DFT results

Calculations on ordered ScP0.25As0.75 (No. 65) (ε_[010] = +1.5%, uniaxial) with PET-OMat-S (machine-learned potential) (remark: without LO-TO splitting) yield a highest zone-center phonon frequency of 285 cm-1.

With GGA-PBEsol, we obtain for BeAg2TiS4 (I-42m) a calculated smallest direct gap of 1.153 eV.

With GGA-PBEsol, we obtain for IrLaSr (No. 63) a bulk modulus of 38 GPa.

With HSEsol, we obtain for Ti3NbC2 (No. 6) a volume of 13.0 Å³/atom.

Calculations on La3C (No. 166) with MACE-MPA-0 (machine-learned potential) yield an elastic constant C44 of 4.67 GPa, a Poisson's ratio (Hill average) of 0.348, a longitudinal speed of sound in a polycrystal of 2.669 km/s, a transverse speed of sound in a polycrystal of 1.288 km/s and an elastic Debye temperature of 139.2 K.

Calculations on Zn3Be2Se5 (No. 160) with PET-MAD-S 1.6 (machine-learned potential) yield a mean lattice thermal conductivity at 300 K of 15.63 W/(m K), a lattice thermal conductivity across the c axis at 300 K of 17.95 W/(m K) and a mean lattice thermal conductivity at 300 K with a single isotope of each element of 16.66 W/(m K).

With GGA-PBEsol, we obtain for Ga2MgSe3Te (No. 1) a static dielectric constant of 10.5.

With r²SCAN, we obtain for VInO2 (No. 166) (strained +1.5% in shear between [0001] and [1-100]) a net magnetic moment of 0.46 μB/atom.

With MACE-MPA-0 (machine-learned potential), we obtain for Al2PtIr2FeTi2 (No. 115) (remark: without LO-TO splitting) a highest zone-center phonon frequency of 315 cm-1.

With SCAN+rVV10, we obtain for Zn2Zr (No. 189) (remark: doubtful: the average over energy may be far from the value at the Fermi level itself, and can even change the other way) a density of states within about 0.2 eV of the Fermi level of 0.326 states/eV per atom.

Calculations on LuSi2 (lutetium disilicide) (No. 141) with WC yield a density of states within about 0.2 eV of the Fermi level of 0.345 states/eV per atom.

With BEEF-vdW, we obtain for CuLaS2 (No. 156) (strained +2.25% in shear between [0001] and [1-100]) a calculated band gap of 1.82 eV.

With PBEsol+D3, we obtain for In3Al3P5Bi (No. 8) (remark: doubtful: it includes the strain energy of another functional's geometry) a formation energy of -0.23 eV/atom.

Calculations on KSbS2 (C2/c) with GGA-PBEsol yield a lowest optical phonon at the zone centre (negative if imaginary) of 53.87 cm⁻¹, a mean lattice thermal conductivity at 300 K of 1.313 W/(m K) and a mean lattice thermal conductivity at 300 K with a single isotope of each element of 1.317 W/(m K). As measured, it has a thermal conductivity of 1.58 W/(m K) (300 K).

With TM, we obtain for Ba2Bi2O5 (P4/mmm) a volume of 18.0 Å³/atom.

With MACE-MPA-0 (machine-learned potential), we obtain for Ag4PdYb (No. 216) a formation energy of -0.23 eV/atom.

Calculations on ZnCu6Pt (No. 123) with GGA-PBEsol yield a volume of 12.1 Å³/atom.

Calculations on Pt3STe5 (No. 146) with rVV10 yield an elastic constant C33 of 44.92 GPa, an elastic constant C44 of 23.81 GPa, a highest zone-centre vibration of the computed cell of 225.8 cm⁻¹ and a Poisson's ratio (Hill average) of 0.274.

With AM05, we obtain for Al2CaTe4 (No. 97) a mean electron effective mass of 0.29 m_e.

Calculations on CrWSi2C4 (No. 156) with OFR2 yield a density of states within about 0.2 eV of the Fermi level of 0.312 states/eV per atom, a spin polarisation near the Fermi level of 29.10 % and a largest spin moment on one atom of 2.130 μB.

Calculations on Al3ScInSb5 (No. 44) with PET-OMat-S (machine-learned potential) yield a bulk modulus of 44 GPa.

Calculations on Ga2ZrSi (No. 123) with GGA-PBEsol yield a density of states within about 0.2 eV of the Fermi level of 0.517 states/eV per atom, a shear modulus (Hill average) of 37.31 GPa, a Young's modulus (Hill average) of 100.4 GPa, an elastic constant C11 of 162.4 GPa, an elastic constant C12 of 78.30 GPa and an elastic constant C13 of 98.62 GPa.

Calculations on Ag3ScY (No. 63) with r²SCAN yield a mean distance from Y to its 14 nearest neighbours of 3.226 Å.

Calculations on Be3ZnS2Se2 (R3m) with LAK (remark: doubtful: it includes the strain energy of another functional's geometry) yield a formation energy of -0.96 eV/atom.